formula, symmetry, case, experimental value, functional, remark, result
orthorhombic ordered Hf₀.₅Ti₀.₅O₂, Pmn2₁, -, Hf0.5Ti0.5O2 (Pbcn): density = 7.21 g/cm³, PBE, -, lattice parameter a 3.123 Å; cell parameter along the b axis 9.505 Å; c-axis lattice parameter 4.744 Å; ρ 6.847 g/cm³; nearest-neighbor distance averaged over all atoms 2.002 Å
In4Te2SeS, -, "sheet, +1.5% uniaxial strain along a shortest lattice vector", -, HSE06@PBE, -, calculated energy band gap 1.5 eV
CdZnTe2, P3m1, -, -, HSE06, -, calculated energy band gap 1.7 eV
monoclinic N2 Sr1 Zn2, P2/m, +0.8% strain applied along the [100] axis, -, LAK, -, electronic density of states near the Fermi level (within about 0.2 eV) 0.156 states/eV per atom
Hf3ScTi4Si8, Pm, +2.4% biaxial strain in the (001) plane, -, PBEsol, -, first-shell Hf bond distance (max.) 2.878 Å; lattice strain perpendicular to the (001) planes -1.264 %
trigonal Al3 As4 In3 N2, P3m1, P = 1.5 GPa, -, optB88-vdW, -, electronic density of states near the Fermi level (within about 0.4 eV) 0.110 states/eV per atom
rhombohedral Ba₂BiTaO₆, -, -2% (0001) biaxial strain, "Ba2BiTaO6 (R-3): band gap = 3.2 eV (film, 40 nm, optical absorption)", GW (G0W0@PBE), -, calculated energy band gap 3.5 eV
rhombohedral Hg2 S6 Te1 Zn5, R3m, "(0001) in-plane biaxial strain of +2%, no out-of-plane cell relaxation", -, SevenNet-l3i5 (machine-learned potential), -, strain energy 7.049 meV/atom; average in-plane stress (tensile positive) 2.307 GPa
monoclinic Ge1 Ni2 Si1 Ti2, P2₁/m, -1% (010) biaxial strain, -, PBEsol, "doubtful: the average over energy may be far from the value at the Fermi level itself, and can even change the other way", electronic density of states near the Fermi level (within about 0.4 eV) 0.543 states/eV per atom
tetragonal O9 Sr3 Ti2 Zr1, P4/mmm, +1% (110) biaxial strain, -, r2SCAN, doubtful, reciprocal of the direction-averaged inverse hole effective mass 1.437 m₀
trigonal Nb1 S2 Te2 W1, P3m1, +1.6% strain applied along the [11̄00] axis, -, PBE+D3(BJ), -, lattice parameter a 3.424 Å; c-axis lattice parameter 12.83 Å; ρ 7.672 g/cm³; nearest-neighbor distance averaged over all atoms 2.543 Å; smallest first-neighbour distance of tungsten 2.438 Å; first-shell W bond distance (max.) 2.735 Å
tetragonal N3 V2 Zr1, I4/mmm, -, -, AM05, doubtful: it includes the strain energy of another functional's geometry, enthalpy of formation -1.2 eV atom⁻¹